First-principles data

Task: estimate the r²SCAN result for ordered LiLuS0.5Te1.5 in C2, No. 5.
Answer: density 4.962 g/cm³, mean distance to the nearest neighbour 2.637 Å, lattice constant a 14.22 Å, lattice constant b 6.380 Å, lattice constant c 6.413 Å and β of the conventional cell 116.4 °

Q: What does r²SCAN+rVV10 give for ScCo3B2 in P6/mmm?
A: The density of states within about 0.2 eV of the Fermi level is 0.498 states/eV per atom.

Q: What does MACE-MPA-0 (machine-learned potential) give for LiAgSO4 in I-4, No. 82?
A: The energy of formation is -1.5 eV/atom.

Task: estimate the HSE06 result for RbBaSbCl6 in P312.
Answer: calculated band gap 4.5 eV

Q: What does HSE06 give for RbOsF6 in R-3m, No. 166 (remark: doubtful: two programs disagree under PBEsol)?
A: The mean distance from the Rb site to its 12 nearest neighbours is 3.130 Å.

Task: estimate the LDA result for ordered Ga0.8In0.2As in I-4m2, No. 119.
Answer: volume 23 Å³/atom

Q: What does HSE06 give for TiBiS2 in P-6m2 (remark: without LO-TO splitting)?
A: The top optical phonon is 408 cm-1.

Task: estimate the r²SCAN result for IrCu2Al in F-43m, No. 216.
Answer: density 11.27 g/cm³, mean distance to the nearest neighbour 2.549 Å, lattice constant a 5.887 Å and mean distance from the Ir site to its 8 nearest neighbours 2.549 Å

Task: estimate the PBEsol+DMFT result for V4GePN2 in P-6m2, No. 187.
Answer: largest lasting moment of a d shell in the paramagnet 0.288 μB, largest instantaneous moment of a d shell 1.843 μB and mass enhancement of the quasiparticles 1.318

Task: estimate the r²SCAN result for ordered In0.5Al0.5BN2 in Pm, No. 6.
Answer: bulk modulus 241 GPa

Experiment gives AgZr3 (P4/mmm) a volume of 20.78 Å³/atom (diffraction).
Task: estimate the LDA result for AgZr3 in P-6m2, No. 187.
Answer: volume 20 Å³/atom

As measured, Ti0.25Nb0.75 (alloy, Im-3m) has a Debye temperature of 265 K (calorimetric, low-temperature specific heat).
Q: What does PBEsol give for TiNb3 in Fm-3m, No. 225?
A: The elastic Debye temperature is 233.6 K.

Task: estimate the AM05 result for BaAg4As2 in R-3m, No. 166.
Answer: volume 22 Å³/atom

Q: What does PBEsol give for Ba2GeTe2F2 in P-4m2, No. 115?
A: The calculated smallest direct gap is 1.156 eV.

When MgTiO3 (R-3) is measured, the volume is 10.25 Å³/atom (diffraction).
Task: estimate the r²SCAN result for geikielite (magnesium metatitanate).
Answer: volume 10 Å³/atom

Task: estimate the HSE06 result for IrPdCuGa in F-43m, No. 216 (-2% isotropic strain within the (001) plane).
Answer: calculated band gap 0.0 eV

Task: estimate the PBEsol result for Ni7Al in I4/mmm, No. 139 (-0.75% isotropic strain within the (100) plane).
Answer: lowest optical phonon at the zone centre (negative if imaginary) 155.9 cm⁻¹

Q: What does MS-PBEl give for RuAl7 in Fmmm (remark: doubtful: the average over energy may be far from the value at the Fermi level itself, and can even change the other way)?
A: The density of states within about 0.2 eV of the Fermi level is 0.370 states/eV per atom.

Q: What does HSE06 give for W4Ru in I4/m, No. 87?
A: The calculated band gap is 0.0 eV.

Q: What does SOGGA give for Cs2CdCl2Br2 in I4/mmm, No. 139?
A: The bulk modulus is 18 GPa.

Q: What does HLE16 give for CdHe2TiF6 in Fm-3m, No. 225?
A: The mean electronic relative permittivity is 2.101, the long-wavelength refractive index (mean over directions) is 1.450 and the birefringence (extraordinary less ordinary index) is 0.000.

Q: What does r²SCAN give for ordered K0.75Rb0.25MgBi in I4mm, No. 107?
A: The energy of formation is -0.6 eV/atom.

Q: What does PBEsol give for Ti3PdAg2 in P4/mmm, No. 123?
A: The lowest optical phonon at the zone centre (negative if imaginary) is 76.64 cm⁻¹.

Q: What does HSE12s give for Ag2HgGeS2Se2 in Fmm2?
A: The calculated smallest direct gap is 0.953 eV.

Task: estimate the PET-MAD-S 1.6 (machine-learned potential) result for NaAu3TiS4 in P-43m, No. 215 (remark: without LO-TO splitting).
Answer: top optical phonon 377 cm-1

Task: estimate the PET-OMAD-S (machine-learned potential) result for Pt3Pd5 in R-3m, No. 166.
Answer: lowest optical phonon at the zone centre (negative if imaginary) 100.9 cm⁻¹

Q: What does r²SCAN give for RbMoSeO6 in P312?
A: The volume is 16 Å³/atom.

Task: estimate the TASK result for strontium diphosphate in C2/m, No. 12.
Answer: mean electron mass 0.53 m_e

Task: estimate the PET-OMat-S (machine-learned potential) result for SbRh3 in Pm-3m.
Answer: lowest optical phonon at the zone centre (negative if imaginary) 115.1 cm⁻¹

Task: estimate the HISS result for Ca3VO4 in P2/c, No. 13.
Answer: calculated band gap 4.3 eV

Task: estimate the PET-OMAD-S (machine-learned potential) result for PdCuS2 in Pmna, No. 53.
Answer: bulk modulus 86 GPa

Task: estimate the HSE06 result for TaOsRh2 in P4/mmm, No. 123 (remark: doubtful: differences from other cells or methods may come from unequal k-meshes, smearings or other settings).
Answer: bulk modulus 322 GPa